In experiments on NaCl (Fm-3m), the band gap is 9.0 eV (approximate value).
Q: What does PBEsol+D3(BJ) give for rock-salt NaCl (space group Fm-3m, #225)?
A: The theoretical bandgap is 5.31 eV.

Task: estimate the BLYP result for a (001) slab of tantalum monoboride (TaB) (~8 Å thick, outermost Ta replaced by Mo).
Answer: theoretical bandgap 0.00 eV

Q: What does HSE06@PBE give for I2 S1 Sb2 Se1 (space group Pmc21, #26)?
A: The theoretical bandgap is 1.94 eV.

Q: What does LDA give for the (110) surface of Al2 Co1 Cu1 (space group P4/mmm, #123) (4.0 Å thin film)?
A: The theoretical bandgap is 0.00 eV.

Task: estimate the PW91 result for the (110) surface of B2 ScAg (4.9 Å thin film).
Answer: theoretical bandgap 0.00 eV

Q: What does HSE03 give for the (100) surface of In3P2As (space group I-4m2) (8.5 Å film)?
A: The theoretical bandgap is 1.53 eV.

When bulk AlN (wurtzite, P63mc) is measured, the band gap is 6.02 eV (298 K).
Q: What does PBE0@PBE give for the (001) surface of AlN (space group Fm-3m) (8.1 Å film)?
A: The theoretical bandgap is 5.12 eV.

As measured, bulk LiGaSe2 (I-42d) has a band gap of 3.4 eV (powder, optical band gap).
Task: estimate the r²SCAN result for the (110) surface of chalcopyrite lithium selenogallate (4.2 Å thin film).
Answer: theoretical bandgap 3.00 eV